{"formula": "Hg3 Mg1 Ni1 Rh1", "sg": "C2/m, monoclinic", "case": "at p = 8 GPa", "xc": "r²SCAN+rVV10", "density of states within about 0.2 eV of the Fermi energy [states/eV per atom]": 0.395}
{"formula": "ZrNi2Hg3", "sg": "P6/mmm", "xc": "PET-OMat-S (machine-learned potential)", "minimum optical phonon frequency ω_min at the Γ point (imaginary modes negative) [cm^-1]": -60.37}
{"formula": "NbMoS4", "sg": "Pm", "xc": "HSE06+D3(BJ)", "density of states within about 0.4 eV of the Fermi energy [states/eV per atom]": 0.341}
{"formula": "ordered W0.5Mo0.5Ge2", "sg": "Cmmm, orthorhombic", "xc": "LAK", "density of states within about 0.2 eV of the Fermi energy [states/eV per atom]": 0.125}
{"formula": "hexagonal WSi2", "sg": "P6222, hexagonal", "case": "under biaxial strain of +2% in the (10-10) plane, other dimensions fixed", "xc": "PET-MAD-S 1.6+D3(BJ) (machine-learned potential)", "minimum optical phonon frequency ω_min at the Γ point (imaginary modes negative) [cm^-1]": 144.1}
{"formula": "Nowotny–Juza LiZnP", "case": "-2% (111) biaxial strain", "measured": "unstrained LiZnP (F-43m): volume 16.08 Å³/atom (diffraction)", "xc": "PBEsol+D3", "volume per atom [Å^3/atom]": 14.5}
{"formula": "Br1 Cl1 Lu1 Sc1 Te2", "sg": "Pmm2, orthorhombic", "case": "-1.5% (001) biaxial strain", "xc": "TASK", "computed minimum direct band gap [eV]": 1.515}
{"formula": "Al6 As4 Ga1 P3", "sg": "C2/m, monoclinic", "xc": "HSE06", "computed band gap Eg [eV]": 0.00}
{"formula": "ZnHg3Se4", "sg": "Amm2", "xc": "vdW-DF3-opt2", "volume per atom [Å^3/atom]": 29.5}
{"formula": "ordered Zn0.25Hg0.75Te", "sg": "R3m, rhombohedral", "xc": "r²SCAN", "formation energy from the elements [eV/atom]": -0.27}
{"formula": "SnPbAuBr7", "sg": "P1", "xc": "r²SCAN-L", "remark": "doubtful", "hole effective mass (harmonic mean over directions) [m_0]": 1.139}
{"formula": "Cu2 Ge2 Sm1", "sg": "I4/mmm, tetragonal", "xc": "PBEsol+SOC", "remark": "not the ground state", "density of states within about 0.2 eV of the Fermi energy [states/eV per atom]": 1.949, "max. atomic spin moment ms [Bohr magnetons]": 5.322, "magnitude of the largest atomic orbital magnetic moment [Bohr magnetons]": 1.942}